We ran DFT (PBEsol) on Ta4SnC2As [P-6m2] and found that its average volume per atom is 15 Å³/atom.
When Tl2NbIO6 [R3m] is calculated with BEEF-vdW, the average volume per atom is 17 Å³/atom.
When luzonite Ga3AlAs4 is calculated with SevenNet-0+D3(BJ) (machine-learned potential), the average volume per atom is 23 Å³/atom.
When Y3AsTe2 [P-3m1] ((0001) plane strained biaxially by +0.75%) is calculated with DFT-LDA, the average volume per atom is 26 Å³/atom.
When Au2AgZn [P4/mmm] (at 12 GPa) is calculated with MS-B86bl, the average volume per atom is 15 Å³/atom.
We ran DFT (PBEsol) on NiCu [C2/m] and found that its average volume per atom is 11 Å³/atom.
We ran HSE06 hybrid DFT on Cs3RbN6I2 [P4] and found that its average volume per atom is 30 Å³/atom.
We ran r2SCAN meta-GGA on potassium silver oxide (K3AgO2) [Ibam] and found that its average volume per atom is 20 Å³/atom. Experimentally, K3AgO2 (P212121) has a volume of 21.24 Å³/atom (diffraction).
When SrInAlTe4 [P4/nbm] is calculated with PET-MAD-S 1.6 (machine-learned potential), the average volume per atom is 35 Å³/atom.
We ran HSE06 hybrid DFT on In2B2P3As [P-4m2] and found that its average volume per atom is 18 Å³/atom.
We ran DFT (PBEsol) on lutetium tungsten oxide (LuWO4) [P2/c] and found that its average volume per atom is 12 Å³/atom.
We ran r2SCAN+D3(BJ) on Li2BaTe2 [P-3m1] and found that its average volume per atom is 31 Å³/atom.